CdSr2O3 (No. 71) was studied in DFT-PBEsol (remark: without LO-TO splitting), where its highest-frequency Γ mode without LO–TO splitting equals 398 cm-1.
Within DFT-HSE06, Ga2B4N3P3 (No. 21) is found to have a calculated energy band gap of 1.11 eV.
As measured, Ca3N2 (α, anti-bixbyite, Ia-3) has a band gap of 1.55 eV. Within MGGAC, Ca3N2 (No. 164) is found to have a calculated energy band gap of 2.24 eV.
Fe7Mn (No. 225) was studied in DFT (LDA), where its DOS near E_F (about ±0.2 eV) equals 1.648 states/eV per atom, its largest local spin magnetic moment μ_spin equals 0.000 Bohr magnetons and its spin polarisation near the Fermi level equals -24.63 %.
Within PET-OMat-S (machine-learned potential), Sn5C3Ge2 (No. 119) (remark: without LO-TO splitting) is found to have a highest-frequency Γ mode without LO–TO splitting of 502 cm-1.
HfSiC2 (No. 26) (-1.2% biaxial strain in the (001) plane) was studied in BLYP, where its calculated energy band gap equals 0.41 eV.
NbRuIrMo (Pmmm) was studied in DFT-HSE06, where its calculated energy band gap equals 0.00 eV.
Ni2Y2Mg (No. 71) (at 1.5 GPa) was studied in DFT-HSE06, where its wavenumber of the lowest-lying optical phonon at the Brillouin zone centre (negative if imaginary) equals 119.4 cm-1.
Within HISS+SOC, AuCd-type PtNb is found to have a DOS near E_F (about ±0.2 eV) of 0.636 states/eV per atom and an average Fermi velocity of 4.657 10⁵ m/s.
Within MACE-MPA-0 (machine-learned potential), Ga2Pd2SrBa (No. 164) is found to have a volume of 26.5 Å3/atom.
Within DFT-PBEsol, Co2Si (No. 189) is found to have a magnetic moment of 0.54 Bohr magnetons per atom.
Within r2SCAN+D4, Al2CuLiSe4 (No. 82) is found to have a mean electronic dielectric constant ε_∞ of 5.697, a n_avg (long-wavelength limit, mean over directions) of 2.387 and a birefringence n_∥ − n_⊥ relative to the optic axis of -0.015.
In experiments on SiO2 (P3221), the volume is 12.55 Å³/atom (diffraction). Within DFT-HSE06, SiO2 (No. 155) is found to have a volume of 16.0 Å3/atom.
In2CdZn3P2N8 (No. 1) was studied in DFT-PBEsol, where its polycrystalline shear wave velocity equals 3.529 km s⁻¹ and its Debye temperature Θ_D from the average sound velocity equals 514.4 K.
RuK2O2Cl4 (No. 139) was studied in MACE-MPA-0 (machine-learned potential), where its K_0 equals 12 GPa.
Within DFT-r2SCAN, FeLiO6Cl (No. 149) is found to have a reciprocal of the direction-averaged inverse hole effective mass of 1.497 m0 and a largest local spin magnetic moment μ_spin of 1.663 Bohr magnetons.